DFT results

When CaOF (space group C2/m) (+2.4% biaxial strain in the (001) plane) is calculated with HSE06+BSE, the binding energy of the lowest direct exciton is 3.495 eV and the refractive index at 589 nm with excitons is 1.681.
When RuMnV4 (space group P4/mmm) (+4.5% shear strain between [100] and [001]) is calculated with BLYP, the density of states within about 0.2 eV of the Fermi level is 0.666 states/eV per atom.
We ran r2SCAN+D3(BJ) on Bi4InSe7 (space group P-3m1) (-2% biaxial strain in the (0001) plane) and found that its lattice constant a is 4.066 Å, its lattice constant c is 23.34 Å, its density is 7.472 g/cm³, its mean distance to the nearest neighbour is 2.866 Å, its shortest distance from Bi to its first shell of neighbours is 2.834 Å and its longest distance from Bi to its first shell of neighbours is 3.094 Å.
When Zn2AgBa (space group R-3m) is calculated with vdW-DF-C09, the density of states within about 0.2 eV of the Fermi level is 0.629 states/eV per atom and the mean Fermi velocity is 5.466 10⁵ m/s.
When Zn4SnSe5 (space group I-4m2) is calculated with optB88-vdW, the hole mass (harmonic mean over directions) is 0.977 m_e.
We ran WC on Ru3V (space group I4/mmm) (on the lattice of VNi3) and found that its density of states within about 0.2 eV of the Fermi level is 0.792 states/eV per atom and its mean Fermi velocity is 5.783 10⁵ m/s.
We ran HSE06 on molybdenum diphosphide (space group Cmc21) (+0.75% uniaxial strain along [100]) and found that its calculated band gap is 0.0 eV. Experiment gives unstrained MoP2 (orthorhombic Cmc21) a band gap of 0 eV (metallic, no gap).
When C14H10N2 (space group P21/c) is calculated with PBEsol+D3, the volume is 9 Å³/atom. When it is measured, the volume is 9.51 Å³/atom (296 K, diffraction).
We ran PBEsol on CoNbSi (space group F-43m) and found that its volume is 14 Å³/atom.
We ran MACE-MPA-0 (machine-learned potential) on AlGa (space group Amm2) and found that its volume is 18 Å³/atom.
When Rb2AgCuTe2 (space group P-6m2) (on the lattice of K2AgCuTe2) is calculated with PBEsol, the hole mass (harmonic mean over directions) is 0.146 m_e, the shear modulus (Hill average) is 21.00 GPa, the Young's modulus (Hill average) is 53.26 GPa, the elastic constant C11 is 90.77 GPa and the elastic constant C12 is 41.48 GPa.
We ran PBEsol on Hf2CAs (space group P63/mmc) and found that its volume is 15 Å³/atom.
We ran HSE06 on TaLaN2O (space group Fmmm) (+0.5% biaxial strain in the (100) plane) and found that its volume is 13 Å³/atom.
When Sn2TiO6 (space group P-31m) (P-31m order with 67% unlike pairs) is calculated with PBEsol, the volume is 11 Å³/atom.
When Cu2CdGeS4 (space group Ama2) is calculated with r²SCAN, the volume is 20 Å³/atom. Measurements on Cu2CdGeS4 (Pmn21) find a volume of 19.85 Å³/atom (diffraction).
When ordered Si0.5Ge0.375Sn0.125 (space group Pmm2) is calculated with revTPSS, the volume is 23 Å³/atom.
When LaBi2O4Cl (space group P4/mmm) is calculated with PBEsol, the density is 7.819 g/cm³, the mean distance to the nearest neighbour is 2.414 Å, the lattice constant a is 3.934 Å, the lattice constant c is 9.006 Å and the mean distance from the La site to its 8 nearest neighbours is 2.476 Å. When LaBi2O4Cl (P4/mmm) is measured, a = 3.955, c = 9.127 Å (X-ray and neutron powder diffraction).
We ran HSE06 on Mn2PtSc3 (space group P4/mmm) and found that its volume is 19 Å³/atom.
When Cd3Ag3Mg2 (space group P-6m2) is calculated with r²SCAN, the calculated band gap is 0.0 eV.
We ran r2SCAN+D3(BJ) on Ga3Se2S (space group P3m1) and found that its electron effective mass is 0.21 m_e.
We ran HSE06 on Au2TlKI4 (space group I222) (-3.6% biaxial strain in the (010) plane) and found that its lattice constant a is 8.249 Å, its lattice constant b is 8.928 Å, its lattice constant c is 8.733 Å, its density is 5.912 g/cm³, its mean distance to the nearest neighbour is 2.828 Å and its shortest distance from Tl to its first shell of neighbours is 3.503 Å.
We ran PBEsol on MnCuNi2Al4 (space group P4/mmm) and found that its volume is 12 Å³/atom.
We ran r²SCAN on AgZrMg (space group P4/nmm) and found that its formation energy is -0.1 eV/atom.
When AgHfSiAs (space group P4/nmm) is calculated with HSE06, the calculated band gap is 0.0 eV.
When Co2Pd2Pt (space group I4mm) is calculated with PBEsol, the longitudinal speed of sound in a polycrystal is 5.168 km/s, the transverse speed of sound in a polycrystal is 2.662 km/s and the elastic Debye temperature is 376.2 K.
We ran DD-r2SCANH on C10H16O5 (space group P1) (at 2 GPa) and found that its calculated smallest direct gap is 9.654 eV.
We ran PBEsol on MoCs2Br5I (space group I4mm) (-0.75% biaxial strain in the (001) plane) and found that its calculated band gap is 0.0 eV.
We ran PBEsol on Al3B2Sb5 (space group I-4m2) (-4.5% biaxial strain in the (001) plane) (remark: doubtful: two programs disagree under PBEsol) and found that its energy relative to the unstrained cell is 37.86 meV/atom.
When ordered Mg0.5Zn0.5S0.5Se0.5 (space group Pm) (+1.6% biaxial strain in the (001) plane) is calculated with PBEsol, the static dielectric constant is 9.
When WSSe (space group Pm) (+2.25% uniaxial strain along [001], other dimensions held) is calculated with GFN1-xTB (tight binding) (remark: doubtful: it relaxed to a cell whose proportions differ from the given one's by over 8%), the electron effective mass is 0.73 m_e.
When YPtMn (space group Pmma) is calculated with LDA (remark: not the ground state; doubtful: it includes the strain energy of another functional's geometry), the formation energy is -0.4 eV/atom.
When In5NiYb (space group P4/mmm) is calculated with MACE-MPA-0 (machine-learned potential), the elastic constant C44 is 24.17 GPa, the Poisson's ratio (Hill average) is 0.284, the longitudinal speed of sound in a polycrystal is 3.292 km/s, the transverse speed of sound in a polycrystal is 1.808 km/s and the elastic Debye temperature is 210.1 K.